rhombohedral ZnCd3SeTe3 [R3m] | optB86b-vdW | calculated VBM–CBM gap 0.31 eV
trigonal CdSb2 [P-3m1] | hybrid DFT (HSE06) | calculated VBM–CBM gap 0.00 eV
hexagonal diamond silicon, -1% biaxial strain parallel to (11-20) | GW (G0W0 from r²SCAN) | calculated VBM–CBM gap 0.80 eV; vs expt.: unstrained Si (4H, P63/mmc): optical gap = 1.2 eV (single crystal)
YZnIn2 [C2/m] | HSEsol+SOC | calculated VBM–CBM gap 0.00 eV
orthorhombic PbCa3Se4 [Pmmm] | hybrid DFT (HSE06) | calculated VBM–CBM gap 2.44 eV
rhombohedral In2O3 (indium(III) oxide) [R-3] | GW (G0W0 from HSE06) | calculated VBM–CBM gap 3.02 eV; vs expt.: In2O3 (Ia-3): band gap = 2.6 eV
Ta2RhAl3 [P63/mmc] | rev-vdW-DF2 | calculated VBM–CBM gap 0.00 eV
wolframite-type MgWO4 [P2/c] | hybrid DFT (HSE06) | calculated VBM–CBM gap 4.78 eV; vs expt.: band gap = 4.06 eV (wolframite, monoclinic)
MgTaNi2 [P4/mmm] | DFT (PBEsol) | calculated VBM–CBM gap 0.00 eV
CdO [F-43m] | DFT (r2SCAN) (remark: doubtful: the gap is so narrow that the bands may be crossed or inverted) | calculated VBM–CBM gap 0.04 eV; vs expt.: CdO (Fm-3m): optical gap = 2.5 eV (direct)
cubic CdCaNaP [F-43m] | WC | calculated VBM–CBM gap 0.17 eV
NaTlCdS2 [C2/m] | GW (G0W0 from HSE06) | calculated VBM–CBM gap 2.31 eV
tetragonal Al2GaAs3 [I-4m2], -1.2% biaxial strain parallel to (110) | PBEsol+D3 | calculated VBM–CBM gap 1.34 eV
Mg2SeTe [I-42d] | DFT (r2SCAN) | calculated VBM–CBM gap 3.01 eV
monoclinic Zn2MgRbKSe4 [Cm] | hybrid DFT (HSE06) | calculated VBM–CBM gap 2.93 eV
orthorhombic Sn3CoRe2 [Cmmm], at the lattice parameters of Mn2CoSn3 | PBEsol+SOC | calculated VBM–CBM gap 0.00 eV
rhombohedral SnSr4Se5 [R-3m] | hybrid DFT (HSE06) | calculated VBM–CBM gap 2.11 eV
monoclinic Sn5Si3 [Cm] | hybrid DFT (HSE06) | calculated VBM–CBM gap 0.38 eV
tetragonal TlIr2Sc3 [P4/mmm] | vdW-DF | calculated VBM–CBM gap 0.00 eV
trigonal Al6P3AsSb2 [P3m1], uniaxial strain ε = +1% along [0001] | DFT (LDA) (remark: doubtful: the gap is so narrow that the bands may be crossed or inverted) | calculated VBM–CBM gap 0.12 eV
cubic CuRuHf2 [Fm-3m] | DFT (PBEsol) | calculated VBM–CBM gap 0.00 eV
orthorhombic Ti2Ba3O7 [Fmm2], at 5 gigapascals | hybrid DFT (HSE06) | calculated VBM–CBM gap 3.41 eV
monoclinic SnPt2SiS2 [P21] | HISS+SOC | calculated VBM–CBM gap 1.56 eV
emplectite BiCuS2 | hybrid DFT (HSE06) | calculated VBM–CBM gap 1.33 eV; vs expt.: band gap = 1.65 eV (approximate value)